Formula, Space group, Case, Theory, Result, expt.
Sc3Cr2Si3, Cmcm, "double counting: fixed, kelvin: 600", PBEsol+DMFT at 600 K with a fixed double counting, magnetic-ion contribution to the states at the poorer edge of the DMFT gap (0 if there is no gap or a wide band sets it) 0.0 %, -
SrBiO2Cl, Cmcm, -, r2SCAN+rVV10, calculated band-gap energy 3.85 eV, band gap = 3.5 eV (powder)
CuPt-type Ga2SbAs, -, -, r2SCAN+rVV10, calculated density 5.48 g/cc; ΔE vs. competing phases 40 meV atom⁻¹; E_coh per atom 3.26 eV per atom, -
Li5Fe3O8, #1, -, r2SCAN+U, magnetic moment 0.19 μ_B/atom, -